Compound & Space group & System & Functional & Remark & Result & experiment \\
\hline
In₇GaSe₈ & P3m1, trigonal & neutral vacancy on the selenium sublattice (site 8 of 8), 48-atom cell & B1WC & - & theoretical largest gap near EF 1.147 eV; theoretical occupied-unoccupied gap 1.147 eV & - \\
Pb₃O₄ & Pbam, orthorhombic & ruthenium dopant on a lead site (site 2 of 2), 1 in 12 & HSE06 hybrid DFT & - & theoretical largest gap near EF 1.160 eV; theoretical occupied-unoccupied gap 1.160 eV & undoped Pb3O4 (red lead, P42/mbc): band gap 2.25 eV \\
RbLiCrO4 & P31c & - & HSE06 hybrid DFT & - & theoretical largest gap near EF 4.571 eV; theoretical occupied-unoccupied gap 4.571 eV & - \\
SnZrCl₆ & R-3, rhombohedral & aluminum dopant on a tin site, 1 in 4 & HISS & - & theoretical largest gap near EF 3.491 eV; total spin moment per cell 1 μB; max. atomic spin moment ms 0.184 μB & - \\
CaIrO3-type MgGeO₃ & - & lead dopant on a germanium site, 1 in 6 & vdW-DF-C09 & - & theoretical largest gap near EF 1.957 eV; theoretical occupied-unoccupied gap 1.957 eV & undoped MgGeO3 (Pbca): optical gap 5.68 eV (polycrystal, 295 K, diffuse reflectance) \\
Zn₃Ta₂O₈ & C2/c, monoclinic & cobalt dopant on a tantalum site, 1 in 4 & HSE06 hybrid DFT & doubtful & theoretical largest gap near EF 2.098 eV & undoped Zn3Ta2O8 (C2/c): band gap 4.5 eV (powder, UV-Vis diffuse reflectance) \\
Ba₃PbSn₂O₉ & P-3m1, trigonal & - & HSE06 hybrid DFT & - & theoretical largest gap near EF 1.334 eV; theoretical occupied-unoccupied gap 1.334 eV & - \\
Pb4SSe3 & P21/m & neutral S vacancy, 32-atom cell & r2SCAN0 & - & theoretical largest gap near EF 0.984 eV; theoretical occupied-unoccupied gap 0.984 eV & - \\
GeSi₅ & Amm2, orthorhombic & carbon dopant on a germanium site, 1 in 12 & M06-SX & - & theoretical largest gap near EF 0.837 eV; theoretical occupied-unoccupied gap 0.837 eV & - \\
AgSe₂NbO₇ & Cmcm, orthorhombic & antimony dopant on a selenium site, 1 in 8 & r2SCAN+D3(BJ) & - & theoretical largest gap near EF 1.548 eV; theoretical occupied-unoccupied gap 0.264 eV & undoped AgSe2NbO7 (Cmcm): band gap 3.12 eV (powder, 295 K, diffuse reflectance) \\
ScInGaN₃ & P-3m1, trigonal & - & r2SCAN meta-GGA & - & theoretical largest gap near EF 2.012 eV; theoretical occupied-unoccupied gap 2.012 eV & - \\
MgAl2O4 & Cmcm & Na substituting for Al, 1 in 12 & HSE06 hybrid DFT & - & theoretical largest gap near EF 5.577 eV; theoretical occupied-unoccupied gap 0.969 eV; total spin moment per cell 2 μB; max. atomic spin moment ms 0.610 μB & - \\